[r2SCAN+D3(BJ)-ATM] Th5Sb3 (P63/mcm), at 8 GPa: density of states within about 0.4 eV of the Fermi energy = 0.961 states/eV per atom
[DFT (PBE)] ordered NbAs0.5P1.5 (Cm, no. 8), -2.25% [001] uniaxial strain: strain energy per atom = 6.445 meV/atom, uniaxial stress (+ tensile, − compressive) = -5.441 GPa
[LDA (VWN)] NiBr2 (R-3m): highest spin moment of any atom = 1.338 Bohr magnetons; vs experiment: ordered moment 2 μB (for Ni)
[DFT-LDA] Fe3 N1 Rh1 (Pm-3m, no. 221): E_f = -0.20 eV/atom
[AM05+U] ordered Cd0.5Zn0.5Se0.5Te0.5 (R3m, no. 160), -2.4% (10-10) biaxial strain: calculated energy band gap = 0.16 eV
[DFT (PBEsol)] fcc Ca: average volume per atom = 40.7 A^3/atom; vs experiment: volume 43.63 Å³/atom (299 K, diffraction)
[DFT (PBEsol)] 21R-SiC, +3% [1-100] uniaxial strain: average lateral strain = -0.423 %
[vdW-DF2] ordered CdS0.5Se0.5 (R3m, no. 160) (remark: doubtful: the gap is so narrow that the bands may be inverted): electron band mass = 0.05 m₀
[GFN1-xTB (tight binding)] rock-salt PbSe (Fm-3m), +1% biaxial strain in the (111) plane: average volume per atom = 26.1 A^3/atom; vs experiment: unstrained PbSe (Fm-3m): volume 28.67 Å³/atom (298 K, diffraction)
[PET-OMAD-S (machine-learned potential)] C1 Ge3 (Cm, no. 8): E_f = 0.48 eV/atom
[DFT (PBE)] Sn1 Te6 Zr2 (P-3m1, no. 164), same cell size and shape as SnPt2Te6: density of states within about 0.2 eV of the Fermi energy = 0.386 states/eV per atom
[DFT-LDA] Cd1 Cl1 Ge1 P1 (P3m1, no. 156), same cell size and shape as CdSnPCl: density of states within about 0.2 eV of the Fermi energy = 0.279 states/eV per atom
[DFT (PBEsol)] Se3 W1 (P4/nmm, no. 129): E_f = 0.23 eV/atom
[DFT (PBEsol)] As1 Li3 (Fm-3m, no. 225): compression modulus = 41 GPa
[r2SCAN meta-GGA] Si3CSn2 (P3m1), +1.5% biaxial strain in the (0001) plane: out-of-plane strain ε_⊥ for the (0001) orientation = -0.554 %
[HSE06@PBE] Cd1 O3 Sn1 (C2/m, no. 12), -3% (010) biaxial strain: calculated lowest direct band-gap energy E_dir = 1.935 eV; vs experiment: unstrained Cd1 O3 Sn1 (Pnma): band gap 3.0 eV (powder)
[MS2] InAlAsSb (P3m1) (remark: doubtful: it includes the strain energy of another functional's geometry): E_f = -0.24 eV/atom
[GFN1-xTB (tight binding)] ordered W0.25Mo0.75Se1.75Te0.25 (P3m1, no. 156): calculated lowest direct band-gap energy E_dir = 1.300 eV
[DFT (PBEsol)] Nb1 Si2 Zr1 (Pm, no. 6): avg. NN distance at the Nb site (7 neighbors) = 2.676 Å
[MACE-MPA-0 (machine-learned potential)] Pb7 S4 Se4 Sn1 (Cmmm, no. 65): E_f = -0.53 eV/atom
[DFT (PBEsol)] Ti3Ta3C4N2 (P4mm), +3.6% shear strain between [110] and [001]: density of states within about 0.4 eV of the Fermi energy = 0.358 states/eV per atom
[MACE-MPA-0+D3(BJ) (machine-learned potential)] cubic SrTiO3 (Pm-3m, no. 221), -3.6% (110) biaxial strain: strain energy per atom = 38.86 meV/atom, mean in-plane stress (negative in compression) = -15.30 GPa
[DFT (PBE)] Ag1 Li1 Mn2 O4 (P2/m, no. 10), moments aligned ferromagnetically: average volume per atom = 11.2 A^3/atom
[rev-vdW-DF2] As2 Ca1 Ge1 Zn1 (P-6m2, no. 187): density of states within about 0.2 eV of the Fermi energy = 0.107 states/eV per atom